DFT results

ZrOs2 (space group P63/mmc) was studied in r2SCAN, where its formation energy per atom equals -0.4 eV/atom.
Within r²SCAN+rVV10, KSr₂Nb₃Ru₈Sn₅ (space group P4/mmm) is found to have a shear modulus of 29 GPa and a modulus of elasticity in tension of 74 GPa.
Within derived from a search for surface states (r²SCAN+rVV10), AgBe₂AlTe₄ (space group Pmn2₁) is found to have a semi-local surface gap normalised to the bulk value, Eg,surf/Eg,bulk of 100 %.
Within PBEsol, the (1 0 0) surface of polar Dion–Jacobson phase CsNdNb₂O₇ is found to have a surface energy of 0.2 J/m².
Within r²SCAN+U+rVV10, Y₂CuO₄ (space group Cmce) is found to have a formation energy per atom of -3.0 eV/atom.
Ti₂₉O₁₄N₂₁ (space group R3̄) was studied in r2SCAN, where its fractional area of the dominant set of symmetry-equivalent faces on the Wulff polyhedron equals 52 %, its Wulff shape flatness equals 2.59, its particle elongation (Gibbs–Wulff construction) equals 1, its Wulff shape sphericity Ψ equals 0.73 and its formation energy ΔEf for a 5 nm crystallite equals -2.260 eV/atom.
Ta₂WAu (space group P4/nmm) was studied in r2SCAN, where its atomic volume equals 17 Å³ per atom.
Within r2SCAN, the (100) surface of WMo2Ni3Pd3 (space group Pbcm) (no spin) is found to have a work function φ of 4.9 eV.
α-gadolinium pyrosilicate was studied in an estimate of Ce³⁺'s light (r²SCAN+U ΔSCF and a learned potential's force constants, scaled to measurement), where its estimated Ce³⁺ 5d→4f emission energy equals 3.27 eV.
Within DD-RSH-CAM with spin-orbit coupling, AlTe (space group P63/mmc) is found to have a calculated band gap of 1.9 eV.
Experiment gives LiAsO3 (R-3) a volume of 9.48 Å³/atom (diffraction). Within PBEsol, lithium metaarsenate (space group C2/m) is found to have an atomic volume of 14 Å³ per atom.
Within r²SCAN+rVV10, the (2 1 0) surface of LiSn₂Te₃ (space group P4/mmm) is found to have a surface energy of 0.4 J/m².